Al3Ir (space group P63/mmc) was studied in r2SCAN meta-GGA, where its G-modulus equals 63 GPa and its modulus of elasticity in tension equals 169 GPa. Sc5Ge2Te2 (space group Cmce) was studied in DFT (PBEsol), where its net magnetization equals 0.0 μB/atom. Within r²SCAN+rVV10, Pb2SeTe (space group R-3m) is found to have a largest principal value of the r2SCAN BTE lattice thermal conductivity tensor at room temperature of 1.26 W/m-K. GeHoRh (space group Pnma) was studied in isotropic Eliashberg theory in r²SCAN, where its isotropic Eliashberg Tc (r2SCAN, SOC-corrected where applicable) equals 0.2 K. Within r²SCAN+rVV10, Al2Sn2Sr3 (space group Immm) is found to have a mean atomic volume of 32 Å³/atom. Experiment gives it a volume of 31.21 Å³/atom (diffraction). Within Boltzmann equation in r²SCAN, with Li's mass set to 107.9, Li2SnTe4Zn (space group I-42m) (temperature: 300, mass of: Li, mass: 107.9) is found to have an off-diagonal share of the phonon thermal conductivity at room temperature from r2SCAN Boltzmann transport with one atomic species assigned a different mass of 3.00 %, a Γ_4ph/Γ_total of heat-carrying phonons at room temperature (r2SCAN, BTE, mass of one element changed) of 16.0 %, a mean free path above which phonons carry half of the heat at room temperature (Boltzmann transport equation, r²SCAN, altered mass for one element) of 55.6 nm, a lattice thermal conductivity along the a axis at room temperature from the Boltzmann transport equation in r2SCAN with the atomic mass of one element changed of 3.41 W/m-K, a r2SCAN lattice thermal conductivity κ_lat in the b direction at room temperature from the Boltzmann transport equation with one element's mass altered of 3.41 W/m-K and a κph ∥ c (300 K, phonon BTE, DFT-r2SCAN, modified mass for one element) of 1.88 W/m-K. GePdPrSi (space group Cmcm) was studied in r2SCAN meta-GGA, where its D_calc equals 7.23 g/cc, its energy above the convex hull of competing phases equals 45 meV atom⁻¹ and its total DOS at the Fermi energy equals 0.37 per eV per atom. Within r²SCAN+rVV10, Al2C3Hf5 (space group R-3m) is found to have a formation enthalpy of -0.9 eV per atom.